Simulation summary

HSE06 gives LiSbSe₂ in P3̄m1 a calculated smallest direct gap of 1.21 eV. G0W0 with the Bethe-Salpeter equation (from r²SCAN) predicts that K₂CaAs₂O₇ in C2/c has a calculated G0W0+BSE optical gap of 5.86 eV, a lowest direct excitonic transition energy from G₀W₀ and the Bethe–Salpeter equation of 5.86 eV and a calculated binding energy of the exciton associated with the optical gap of 1.15 eV. r2SCAN predicts that LaCuF₆ in R3̄m has a V/N of 12.0 A^3/atom. r2SCAN gives Mn₂Fe₂PdZn in P4/nmm a V/N of 13.4 A^3/atom. r²SCAN+D3 predicts that (BrCl)(ICl) in Aem2 has a net spin moment of 0.00 μ_B/atom. r²SCAN+rVV10 predicts that Cr₂TcO₆ in P4₂/mnm has a largest atomic magnetic moment of 2.17 μ_B, a saturation magnetisation μ_0M_s of 0.91 T, an absolute value of the spin polarization at EF of 100 % and a FM stabilisation energy against the most favourable competing order of 17 meV per magnetic atom. r2SCAN predicts that Ca₂PtZn in Amm2 has a V/N of 24.4 A^3/atom. GW (G0W0@r²SCAN) predicts that ScOI in Pmmn has a calculated VBM–CBM gap of 4.39 eV. r²SCAN linear response predicts that Cs2CoPdF6 in P4/mmm (transition: Néel) has a mean-field T_N from linear-response exchange constants of 751 K, a Weiss constant θ from linear-response Jij of -380 K, a spin-wave bandwidth (linear response) of 283 meV and a spin-wave velocity (linear response) of 34.4 km/s. r2SCAN gives Na₃AlAs₂ in Ibam a high-frequency dielectric constant ε∞ (r2SCAN) of 6.47. r2SCAN predicts that CsNaO in P4/nmm has a calculated VBM–CBM gap of 2.44 eV. an optimally tuned hybrid with spin-orbit coupling gives ZnSO4 in P-1 a calculated VBM–CBM gap of 9.91 eV. r²SCAN+rVV10 gives double perovskite Cs₂KBiF₆ a V/N of 21.5 A^3/atom. In the lab, it shows a volume of 21.83 Å³/atom (diffraction). r²SCAN+U predicts that FeGeO3 in P1 has a net spin moment of 0.00 μ_B/atom. r²SCAN+rVV10 gives CoSO4·H2O in C2/c a largest atomic magnetic moment of 2.58 μ_B, a saturation magnetisation μ_0M_s of 0.00 T and a FM stabilisation energy against the most favourable competing order of -10 meV per magnetic atom. r2SCAN gives rhombohedral LaAlO₃ in R3̄c a high-frequency dielectric constant ε∞ (r2SCAN) of 4.40. In the lab, LaAlO3 (R-3c) shows an electronic permittivity of 4.51 (perovskite, single crystal, FTIR reflectivity with factorized TO-LO fit).